Computed values

According to LDA, a (11-20) slab of MgZnSSe (P3m1, No. 156) (t_film = 10.1 Å) has an ionization potential of 6.12 eV.
At the r2SCAN+D3(BJ) level, a two-dimensional structure of GeSSe (P3m1, No. 156) (N = 3 layers) (remark: doubtful) shows an ionization potential of 6.33 eV.
According to PBEsol, a (1 0 0) slab of SiGe (Pmma, No. 51) (H-terminated 5.9 Å slab) has an ionization potential of 4.69 eV.
At the optB88-vdW level, a two-dimensional structure of HfSn₂Se₆ (C2/m, No. 12) (N = 2 layers) shows an ionization potential of 6.22 eV.
According to PBEsol, a (1 0 0) slab of tetragonal WO₃ (P4/ncc, No. 130) (t_film = 5.3 Å) has an ionization potential of 8.38 eV.
According to LDA, a (1 1 0) slab of chalcopyrite LiInSe₂ (t_film = 8.4 Å) has an ionization potential of 6.19 eV.
According to PBE+D3(BJ), a two-dimensional structure of NiBr₂ (R-3m, No. 166) (N = 4 layers) has an ionization potential of 5.90 eV.
According to HSE06@PBE, a two-dimensional structure of Ga₂TeS (R3m, No. 160) (N = 2 layers) (remark: doubtful) has an ionization potential of 5.87 eV.
At the HSE06@PBE level, V_Pb× in a sheet of Sn₃PbO₄ (simulation box of 32 atoms) (remark: doubtful) shows an ionization potential of 5.76 eV.
At the RPBE level, a (10-10) slab of w-BN (P6₃mc, No. 186) (t_film = 11.0 Å) shows an ionization potential of 6.33 eV.
According to PBE0@PBE, the (010) surface of orthorhombic ZnSb (Pbca) (11.5 Å film) has an ionization potential of 5.01 eV.
At the LAK level, a (11-20) slab of ScGaN₂ (P3m1, No. 156) (t_film = 10.1 Å) shows an ionization potential of 4.52 eV.
According to PBE, a (1 1 0) slab of CdO (F-43m, No. 216) (t_film = 7.3 Å) has an ionization potential of 5.68 eV.
According to PBEsol, a (11-20) slab of In₂AsP (P3m1, No. 156) (t_film = 4.2 Å) has an ionization potential of 5.45 eV.
According to HSE06@PBE, a (1 0 0) slab of beta-InGaO₃ (t_film = 12.7 Å) has an ionization potential of 7.94 eV.
According to RPBE, the (100) surface of InGaTe5 (I-4) (15.9 Å film) has an ionization potential of 5.29 eV.
According to PBE, a (100) film of CsCNS (about 8 Å thick, with Te for the outermost S) has an ionization potential of 5.14 eV.
At the PBEsol level, a (1 0 0) slab of KAuS (Cmcm, No. 63) (t_film = 12.5 Å) shows an ionization potential of 4.51 eV.
As measured, GeSe (orthorhombic (GeS-type, Pnma)) has an ionisation energy of 5.47 eV (photoemission). According to PBE, a two-dimensional structure of alpha-GeSe (Pnma, No. 62) (N = 3 layers) has an ionization potential of 4.52 eV.
According to LDA, the (100) surface of B3N2P (Imm2) (4.1 Å film) has an ionization potential of 6.09 eV.
At the PBE+D3 level, a two-dimensional structure of CdI2-type MgBr₂ (layer number N = 1) shows an ionization potential of 7.21 eV.
Experimentally, GaN (P63mc) has an ionisation energy of 7.5 eV (p-type; sum of electron affinity and band gap). According to PBE, a (10-10) slab of GaN (t_film = 11.0 Å) has an ionization potential of 5.71 eV.
At the PBE level, a (1 1 0) slab of double perovskite Ba₂YNbO₆ (t_film = 9.0 Å) shows an ionization potential of 5.31 eV.
According to HSEsol, the (100) surface of ZrTiO4 (I-4m2) (5.9 Å film) has an ionization potential of 7.77 eV.
At the HSE06@PBE level, a (1 0 0) slab of AgLiS (Cmcm, No. 63) (t_film = 6.8 Å) shows an ionization potential of 5.68 eV.
At the PBEsol level, a (1 1 0) slab of PbSnTe₂ (P4/mmm, No. 123) (t_film = 12.7 Å) shows an ionization potential of 4.20 eV.
According to PBEsol, a (1 1 0) slab of half-Heusler HfNiSi (t_film = 8.1 Å) has an ionization potential of 4.05 eV.
According to HSE06@PBE, a (001) film of LiBr (about 14 Å thick) has an ionization potential of 7.37 eV.
When In2O3 (Ia-3) is measured, the ionisation energy is 8.15 eV. At the PBE level, a (0001) slab of corundum-type In₂O₃ (R-3c, No. 167) (t_film = 9.8 Å) shows an ionization potential of 6.42 eV.
At the PBEsol level, a (11-20) slab of SnSi₃ (P3m1, No. 156) (H-terminated 8.0 Å slab) shows an ionization potential of 4.75 eV.
According to PBEsol, a two-dimensional structure of AlB₃N₄ has an ionization potential of 5.67 eV.
According to LDA, a (100) film of InGa2P2As (about 8 Å thick (on the ordered crystal's own axes), with N for the outermost As) has an ionization potential of 5.34 eV.